rhombohedral GeSe (space group R3m), (11-20) surface, 21.5 Å film by DFT (r2SCAN) => electron affinity 4.2 eV [lab value: GeSe (Pnma): electron affinity = 4.27 eV (ionisation energy less the band gap)]
ordered Si0.5Ge0.5 (100) surface (space group Imm2, #44), 3.9 Å film, hydrogen-capped by DFT (PBEsol) => electron affinity 3.0 eV
rock-salt magnesium selenide (001) surface, 10.9 Å film by DFT (LDA) => electron affinity 3.6 eV
AlGaIn4Se6, 2D form by DFT (PBE) (remark: doubtful) => electron affinity 4.1 eV
Si2Sn (010) surface (space group Imm2, #44), 6.2 Å film, hydrogen-capped by HSE06@PBE => electron affinity 3.5 eV
MgAl2H8 (magnesium aluminium hydride) (space group P-3m1, #164), 2D form, 1 layer by PBE+D3(BJ) => electron affinity 3.1 eV
zinc-blende aluminium nitride (110) surface, 6.2 Å film by hybrid DFT (HSE06) => electron affinity 2.8 eV [lab value: AlN (wurtzite, P63mc): electron affinity = 1.9 eV (298 K)]
PbTe (lead monotelluride) (space group Fm-3m, #225), (110) face, 13.5 Å film by hybrid DFT (HSE06) => electron affinity 3.8 eV [lab value: PbTe (cubic, Fm-3m): electron affinity = 4.6 eV (298 K)]